EAM (force field) gives CoNi2Cu (Cmmm) (remark: without LO-TO splitting) a top zone-centre optical mode of 315 cm⁻¹.
PBE+D3(BJ) gives 2H-SnS2 (P-3m1) (-3.6% biaxial strain in the (0001) plane, other dimensions held) (remark: without LO-TO splitting) a top zone-centre optical mode of 361 cm⁻¹. As measured, unstrained SnS2 (P-3m1) has a highest zone-centre phonon of 339 cm⁻¹ (single crystal, room-temperature far-infrared reflectivity).
PET-OMat-S (machine-learned potential) gives MoO6Sr2Ti (No. 123) (remark: without LO-TO splitting) a top zone-centre optical mode of 665 cm⁻¹.
MACE-MPA-0+D3(BJ) (machine-learned potential) gives ordered Cd0.25Zn0.75O (No. 215) (remark: without LO-TO splitting) a top zone-centre optical mode of 502 cm⁻¹.
PET-OMat-S (machine-learned potential) predicts that Mg4SiGe3 (Amm2) (remark: without LO-TO splitting) has a top zone-centre optical mode of 283 cm⁻¹.
rev-vdW-DF2 gives PbO (lead(II) oxide) (No. 31) (biaxially strained by +1.6% in the (010) plane, cell otherwise fixed) (remark: without LO-TO splitting) a top zone-centre optical mode of 414 cm⁻¹.
rigid-ion Morse (force field) gives Ge2O8SiSn (No. 12) (remark: without LO-TO splitting) a top zone-centre optical mode of 961 cm⁻¹.
vdW-DF-C09 gives AsBrNa4 (No. 139) (remark: without LO-TO splitting) a top zone-centre optical mode of 229 cm⁻¹.
r²SCAN+D3(BJ)-ATM gives an atomically thin sheet of AlN (aluminum nitride) (remark: without LO-TO splitting) a top zone-centre optical mode of 888 cm⁻¹.
SevenNet-0 (machine-learned potential) predicts that ordered Ge0.375Si0.625 (No. 38) ((100) plane strained biaxially by +2%) (remark: without LO-TO splitting) has a top zone-centre optical mode of 378 cm⁻¹.
PET-OMat-S (machine-learned potential) gives AlGaNP (No. 26) (remark: without LO-TO splitting) a top zone-centre optical mode of 543 cm⁻¹.
GGA-PBEsol predicts that Co3Pt (No. 221) (remark: without LO-TO splitting) has a top zone-centre optical mode of 222 cm⁻¹.
SevenNet-0 (machine-learned potential) predicts that ordered W0.5Mo0.5O3 (No. 25) (remark: without LO-TO splitting) has a top zone-centre optical mode of 845 cm⁻¹.
PET-OMAD-S (machine-learned potential) gives BN8Sc7 (No. 65) (remark: without LO-TO splitting) a top zone-centre optical mode of 694 cm⁻¹.
rev-vdW-DF2 gives PbSnCS (P3m1) (remark: without LO-TO splitting) a top zone-centre optical mode of 583 cm⁻¹.
PET-OMAD-S (machine-learned potential) predicts that a sheet of WTe2 (remark: without LO-TO splitting) has a top zone-centre optical mode of 244 cm⁻¹.
GGA-PBE gives RuAl2 (I4/mmm) (+2% uniaxial strain along [100]) (remark: without LO-TO splitting) a top zone-centre optical mode of 438 cm⁻¹.
PET-OMat-S (machine-learned potential) predicts that As3GaIn2 (No. 119) ((001) plane strained biaxially by -1.6%) (remark: without LO-TO splitting) has a top zone-centre optical mode of 236 cm⁻¹.
MACE-MPA-0 (machine-learned potential) predicts that rock-salt LuBi (Fm-3m) (+0.8% uniaxial strain along [111]) (remark: without LO-TO splitting) has a top zone-centre optical mode of 113 cm⁻¹.
Stillinger-Weber (force field) predicts that Hg2Zn3S3Se2 (R3m) (remark: without LO-TO splitting) has a top zone-centre optical mode of 447 cm⁻¹.
SevenNet-0 (machine-learned potential) gives Ba2Hf3O9Sr (No. 123) (remark: without LO-TO splitting) a top zone-centre optical mode of 769 cm⁻¹.
GGA-PBE predicts that Ti3Sn (Pm-3m) (-0.75% uniaxial strain along [001]) (remark: without LO-TO splitting) has a top zone-centre optical mode of 242 cm⁻¹.
PET-OMat-S (machine-learned potential) predicts that hexagonal iron selenide (No. 194) (remark: without LO-TO splitting) has a top zone-centre optical mode of 185 cm⁻¹.
r²SCAN gives C2TeZn5 (No. 189) (remark: without LO-TO splitting) a top zone-centre optical mode of 811 cm⁻¹.